First-principles data

CdInPS (R3m) (-2.4% uniaxial deformation along [0001]) was studied in PBEsol0, where its theoretical direct band gap equals 2.182 eV.
C<sub>4</sub>Si<sub>3</sub>Ti (R3m) (pressurized to 4 GPa) was studied in GFN1-xTB (tight binding), where its theoretical direct band gap equals 1.009 eV.
Within HSE06+D3(BJ), nitrogen (N) (C2/c) (pressurized to 8 GPa) is found to have a theoretical direct band gap of 8.875 eV. In experiments on N2 (Pa-3), the optical gap is 8.5 eV (film, 6 K, VUV absorption).
Within TASK, ordered In<sub>0.25</sub>Al<sub>0.25</sub>Ga<sub>0.5</sub>P (Amm2) is found to have a theoretical direct band gap of 2.259 eV.
HgCd5S3Se3 (P3m1) was studied in evGW0@r2SCAN, where its theoretical direct band gap equals 1.225 eV.
Within HSE06, silver aluminum sulfide (AgAlS<sub>2</sub>) (R-3m) (-3.6% uniaxial deformation along [1-100], cell otherwise fixed) is found to have a theoretical direct band gap of 2.939 eV, an E(ε) − E(0) of 10.37 meV/atom and a uniaxial stress (tension positive) of -4.686 GPa. Experiment gives AgAlS2 (I-42d) a band gap of 3.19 eV (the energy of the direct band-edge exciton, at 300 K, by thermoreflectance spectroscopy, on a single crystal).
Ag<sub>2</sub>O<sub>7</sub>P<sub>2</sub> (C2/m) (shear strain of +1.12% between the [001] and [010] directions) was studied in SCAN+rVV10 (remark: doubtful: the gap is so narrow that the bands may be crossed or inverted), where its theoretical direct band gap equals 0.269 eV.
Within r2SCAN, Sn2Pb2STe2Se (Pm) is found to have a theoretical direct band gap of 1.070 eV.
Na<sub>2</sub>S<sub>2</sub>Se<sub>2</sub>SiZn (Fmm2) (ε<sub>biax</sub> = +2.4% in the (010) plane) was studied in HSE06, where its theoretical direct band gap equals 2.549 eV.
Within TPSSh, ordered Mg<sub>0.5</sub>Zn<sub>0.5</sub>O (I4<sub>1</sub>/amd) is found to have a theoretical direct band gap of 4.118 eV. In the lab, Mg0.5Zn0.5O (alloy, P63mc) shows a band gap of 4.5 eV (film).
Ca2CO4 (Pnma) was studied in evGW0@PBEsol, where its theoretical direct band gap equals 6.429 eV.
Within PBEsol, CaZnOS (P63mc) (+1.5% uniaxial strain along [11-20], other dimensions held) is found to have a theoretical direct band gap of 2.659 eV. When unstrained CaZnOS (P63mc) is measured, the band gap is 4.27 eV (powder, diffuse reflectance).
Within LDA, B<sub>2</sub>GaP<sub>2</sub>Sb (P3m1) (pressurized to 5 GPa) (remark: doubtful: the gap is so narrow that the bands may be crossed or inverted) is found to have a theoretical direct band gap of 0.574 eV.
Within rev-vdW-DF2, LuRhF6 (R-3) is found to have a theoretical direct band gap of 1.975 eV.
Within HSE06, Ca2OTe (P4/nmm) is found to have a theoretical direct band gap of 2.797 eV.
Within HSE06, BeSeTe<sub>2</sub>Zn<sub>2</sub> (P6<sub>3</sub>mc) is found to have a theoretical direct band gap of 1.790 eV and a hole effective mass m<sub>h</sub>* harmonically averaged over directions of 0.312 mₑ.
Within HSE06, Ca<sub>2</sub>FP (Pmmn) is found to have a theoretical direct band gap of 1.909 eV.
β-GaS (P63/mmc) (-1.5% uniaxial strain along [0001]) was studied in HSE06+D3(BJ), where its theoretical direct band gap equals 2.640 eV. In the lab, unstrained GaS (hexagonal layered, P63/mmc) shows a smallest direct gap of 3.1 eV.
Within GLLB-SC, beryllium zinc telluride (BeZnTe<sub>2</sub>) (P3m1) is found to have a theoretical direct band gap of 2.832 eV.
Within LDA, delta-gallium selenide (+1% uniaxial deformation along [1-100]) is found to have a theoretical direct band gap of 0.709 eV. In experiments on GaSe (P63mc), the band gap is 3.5 eV (film, 1 layer, 77 K, scanning tunnelling spectroscopy).
Within HSE06, Al<sub>3</sub>AsP<sub>2</sub> (C222) (pressurized to 4.5 GPa) is found to have a theoretical direct band gap of 2.094 eV.
P<sub>2</sub>SSe<sub>2</sub> (C2/m) was studied in rVV10, where its theoretical direct band gap equals 0.489 eV.
AgCuIn<sub>2</sub>S<sub>2</sub>Se<sub>2</sub> (P1) was studied in PBEsol0, where its theoretical direct band gap equals 1.571 eV.
Sc3GaN4 (I4/mmm) (on the lattice of Sc3InN4) was studied in r2SCANh, where its theoretical direct band gap equals 1.675 eV.